Simulation summary

Rb2ZrI6 in Fm-3m; LDA (VWN); calculated direct band gap 1.679 eV
InAlO3 in R3m, at 3 GPa; MN12-SX; calculated direct band gap 3.788 eV
trigonal elemental selenium in P3121, -3% biaxial strain parallel to (0001), zero out-of-plane strain; HSE06+D3(BJ); calculated direct band gap 1.630 eV; vs experimental value: unstrained Se (P3221): smallest direct gap 1.95 eV (at an unstated temperature)
YSc2InN4 in P4mm; GGA-PBEsol; calculated direct band gap 0.325 eV
MgZn3S2Se2 in Fmm2; GGA-PBEsol; calculated direct band gap 1.780 eV
tetragonal scheelite lutetium orthoniobate, +1% biaxial strain parallel to (001); HSE12s; calculated direct band gap 5.699 eV
Cs2GeTe4Zn in I-42m, in the Cs2ZnSnTe4 lattice; HSE; calculated direct band gap 1.972 eV
CdLiNaO2 in C2/m, +2.25% biaxial strain parallel to (001); GW (G₀W₀@r2SCAN); calculated direct band gap 2.567 eV
hafnium molybdate (HfMo2O8) in P-3m1, -3.6% biaxial strain parallel to (0001); r2SCAN+D3(BJ); calculated direct band gap 3.781 eV
strontium tellurate (SrTeO4) in P2/c; DFT-LDA; calculated direct band gap 1.738 eV
Mg3N4SnSr in Cm, +2.25% biaxial strain parallel to (001), zero out-of-plane strain; GW (G₀W₀@HSE06); calculated direct band gap 2.325 eV
Cu3TaS4 in P-43m; HSE; calculated direct band gap 2.104 eV